Computed values

| formula | space group | system | method | remark | result | observed |
|---|---|---|---|---|---|---|
| Ag₃NO₃Se | R3c | +1% [11̄00] uniaxial strain | DFT-PBEsol | - | volume 14.7 Å³/atom | - |
| BaTiS3 | Pm-3m | - | DFT-PBEsol | - | density of states N(E) averaged over approximately E_F ± 0.2 eV 0.265 states/eV per atom; arithmetic mean of the Voigt and Reuss shear moduli 41.29 GPa; E_VRH 106.1 GPa; elastic stiffness coefficient c11 140.6 GPa; elastic stiffness coefficient c12 52.77 GPa; elastic stiffness coefficient c44 39.63 GPa | - |
| Rb2PbBr4 | C2/m | - | DFT-PBEsol | doubtful: it relaxed to a cell whose proportions differ from the given one's by over 8% | volume 36.1 Å³/atom | - |
| Mg₂HfGeO₆ | R3 | R3-ordered, unlike-pair fraction 23% | AM05 | doubtful: it includes the strain energy of another functional's geometry | E_rel (reference: R3 ordering, 46% unlike pairs) 57.88 meV/atom | - |
| Ta₂Ir₂Zn | P4/mbm | - | DFT (r2SCAN) | - | computed energy gap 0.00 eV | - |
| La₃PtPd₈ | R3̄m | - | AM05 | doubtful: it includes the strain energy of another functional's geometry | E_form -0.74 eV atom⁻¹ | - |
| InGaAl₅P₇ | R3m | - | DFT-PBEsol | - | harmonic mean of the directional hole effective masses 0.380 m0; arithmetic mean of the Voigt and Reuss shear moduli 43.96 GPa; E_VRH 112.1 GPa; elastic stiffness coefficient c11 149.9 GPa; elastic stiffness coefficient c12 53.77 GPa | - |
| Mn₂MoN | R3̄m | - | PET-OMat-S (machine-learned potential) | not the ground state | arithmetic mean of the Voigt and Reuss shear moduli 36.08 GPa; E_VRH 100.7 GPa; total energy with respect to the P6̄m2 structure 64.93 meV/atom; Poisson's ratio (Voigt–Reuss–Hill average) 0.396; longitudinal sound velocity v_l (polycrystalline) 5.082 km/s; shear sound speed (polycrystalline) 2.111 km/s | - |
| Ag₄CuAl₃ | P2/m | - | DFT (r2SCAN) | - | density of states N(E) averaged over approximately E_F ± 0.2 eV 0.255 states/eV per atom; E_VRH 98.79 GPa | - |
| PbMg₄SSe₄ | R3m | - | hybrid DFT (HSE06) | - | computed energy gap 1.94 eV | - |
| Pd₄Mg₃Al | P4/mmm | P4/mmm-ordered, unlike-pair fraction 50% | AM05 | doubtful: it includes the strain energy of another functional's geometry | relative energy E_rel (reference: Im3̄m ordering) -5.833 meV/atom | - |
| Al₄ZrGeS₁₀ | Amm2 | -0.5% isotropic strain within the (100) plane | DFT (r2SCAN) | - | harmonic mean of the directional hole effective masses 0.570 m0; strain energy 0.486 meV/atom; mean biaxial stress (tension positive) -0.679 GPa | - |
| W2TaSe4Te2 | P3m1 | - | hybrid DFT (HSE06) | - | density of states N(E) averaged over approximately E_F ± 0.2 eV 0.459 states/eV per atom | - |
| C₃H₅N₃O₄ | Cc | under an applied pressure of 3 GPa | r2SCAN+D3(BJ) | - | volume 8.1 Å³/atom | C3H5N3O4 (Cc) at ambient pressure: volume 9.47 Å³/atom (173 K, diffraction) |
| Sb₈S₉ | R3̄m | -2.4% [11̄00] uniaxial strain | r2SCAN+D3(BJ) | - | strain energy 3.038 meV/atom; uniaxial stress (tension positive) -1.670 GPa | - |
| Ti2SiCrC4 | P3m1 | - | MACE-MPA-0 (machine-learned potential) | - | arithmetic mean of the Voigt and Reuss shear moduli 63.38 GPa; E_VRH 167.4 GPa; elastic stiffness coefficient c11 261.0 GPa; elastic stiffness coefficient c12 125.4 GPa; elastic stiffness coefficient c13 96.49 GPa; elastic stiffness coefficient c33 244.3 GPa | - |
| montroydite (HgO) | Pnma | -0.8% [010] uniaxial strain | optB88-vdW | doubtful | harmonic mean of the directional hole effective masses 1.257 m0 | - |
| HfZrSeO₅ | Pm | -1.5% uniaxial deformation along [010], cell otherwise fixed | HSE06+D3 | doubtful | CBM effective mass 0.69 m0 | - |
| Ta₆NiAl | Pm3̄ | - | DFT (r2SCAN) | - | density of states N(E) averaged over approximately E_F ± 0.2 eV 1.278 states/eV per atom; arithmetic mean of the Voigt and Reuss shear moduli 89.45 GPa; E_VRH 233.4 GPa; elastic stiffness coefficient c11 371.7 GPa; elastic stiffness coefficient c12 112.8 GPa; elastic stiffness coefficient c44 69.58 GPa | - |
| USn | R3̄m | +1.6% [0001] uniaxial strain | DFT-PBEsol | - | total magnetic moment per atom 1.05 μ_B/atom | - |
| RuMnPt3Ni | P4mm | at 2 GPa | DFT (r2SCAN) | doubtful | total magnetic moment per atom 0.76 μ_B/atom | - |
| wurtzite ZnO | - | under +1.5% shear between [112̄0] and [11̄00] | TASK | - | computed E_g^dir 2.021 eV | unstrained ZnO (P63mc): band gap 3.34 eV |
| RuCoAg2Al6 | P3m1 | - | DFT (r2SCAN) | - | E_form -0.30 eV atom⁻¹ | - |
| MnP-type ZrTe | Pnma | under an applied pressure of 2 GPa | hybrid DFT (HSE06) | - | density of states N(E) averaged over approximately E_F ± 0.2 eV 0.311 states/eV per atom | - |
| CsAsCl₆ | F4̄3m | - | DFT-PBEsol | - | volume 33.3 Å³/atom | - |
| Ga₂Al₅N₄Bi₃ | R3m | - | DFT-PBEsol | - | E_form -0.48 eV atom⁻¹ | - |
| Nb3Mo3Ni2 | P4mm | - | DFT (r2SCAN) | - | bulk modulus K 211 GPa | - |
| RbGdSeS | P2/m | - | hybrid DFT (HSE06) | - | bulk modulus K 40 GPa | - |
| MnTiVTe₄ | Cm | - | DFT (r2SCAN) | not the ground state | computed energy gap 0.00 eV | - |
| scheelite-type YVO₄ | I4₁/a | +2.4% isotropic strain within the (100) plane | HSE06+BSE | - | lowest direct exciton binding energy 1.053 eV; photon energy of the first optically allowed exciton resonance 3.787 eV; index of refraction at 589 nm (excitons included) 2.247 | unstrained YVO4 (tetragonal, I41/amd): refractive index 2.1 (single crystal, average index) |
| KAg₃CdC₆N₆ | P312 | +1% isotropic strain within the (0001) plane | MACE-MPA-0 (machine-learned potential) | doubtful: it relaxed to a cell whose proportions differ from the given one's by over 8% | strain energy 0.204 meV/atom; mean biaxial stress (tension positive) 0.152 GPa | - |
| TiSnTaTe₆ | P3m1 | - | r2SCAN+D3(BJ) | - | E_form -0.41 eV atom⁻¹ | - |